| Compound | Symmetry | Case | Method | Remark | V/N [Å3/atom] | lab value |
|---|---|---|---|---|---|---|
| TiFePtNi | Pmmm | - | DFT-LDA | - | 12.3 | - |
| TaVO5 | Pm, no. 6 | - | GGA-PBE | - | 12.9 | TaVO5 (Pnma): volume = 16.19 Å³/atom (diffraction) |
| cotunnite-type BaF2 | - | - | r²SCAN | - | 17.9 | BaF2 (Fm-3m): volume = 19.86 Å³/atom (diffraction) |
| fluorite-type PtIn2 | - | - | r²SCAN | - | 21.9 | volume = 21.37 Å³/atom (diffraction) |
| CO2 | C2221, no. 20 | - | GGA-PBE | - | 8.1 | CO2 (Pa-3): volume = 14.82 Å³/atom (150 K, diffraction) |
| wurtzite CdO | P63mc | - | GGA-PBE | - | 16.8 | CdO (Fm-3m): volume = 12.94 Å³/atom (diffraction) |
| PbTiN2 | P4/nmm, no. 129 | -1.2% equibiaxial strain in (100) | PET-OMAD-S (machine-learned potential) | - | 13.8 | - |
| FeSi-type RuSi | P213 | +3% biaxial strain in the (001) plane | PET-MAD-S 1.6 (machine-learned potential) | - | 13.5 | - |
| Ge | I4/mmm, no. 139 | - | GGA-PBEsol | - | 24.2 | Ge (Fd-3m): volume = 22.63 Å³/atom (298 K, diffraction) |
| HfZrTiTe6 | P3m1 | - | optB88-vdW | - | 30.6 | - |
| Ta2O5 | Cmmm | - | GGA-PBEsol | - | 13.8 | Ta2O5 (Pmmm): volume = 12.73 Å³/atom (diffraction) |
| TiNbO4 | I-4m2, no. 119 | - | GGA-PBEsol | - | 12.1 | - |
| Sr2RuSnO6 | P4/mmm, no. 123 | - | MACE-MPA-0 (machine-learned potential) | not the ground state | 13.3 | - |
| ScFeGe | P-62m | -0.8% uniaxial strain along [0001] | CHGNet 0.3.0 (machine-learned potential) | - | 15.9 | - |
| In6As3SbP2 | P31m | -3% uniaxial strain along [0001] | r²SCAN | - | 28.0 | - |
| HfSn2SiO8 | Pmmm, no. 47 | +2% equibiaxial strain in (001) | SevenNet-0 (machine-learned potential) | - | 11.9 | - |
| HfZrO4 | Pc | - | GGA-PBEsol | - | 11.1 | - |
| berthierite (FeSb2S4) | - | -1.2% equibiaxial strain in (001) | r²SCAN | - | 20.1 | unstrained FeSb2S4 (Pnma): volume = 21.77 Å³/atom (diffraction) |
| Pb2HgSe3 | P-3m1, no. 164 | pressure: 3 GPa | GGA-PBE | - | 26.5 | - |
| AlIn2Bi2As | P-6m2, no. 187 | pressure: 1 GPa | DFT-LDA | - | 31.4 | - |
| cubic In2Ge2O7 | - | +2.4% equibiaxial strain in (001) | GGA-PBEsol | - | 10.9 | unstrained In2Ge2O7 (C2/m): volume = 12.73 Å³/atom (300 K, diffraction) |
| CuNi2O3 | C2/m, no. 12 | - | SevenNet-l3i5 (machine-learned potential) | - | 9.5 | - |
| Zn2ZrSiO6 | R3 | - | GGA-PBEsol | - | 10.1 | - |
| ZrSnS4 | Pc | - | GGA-PBE | - | 21.6 | - |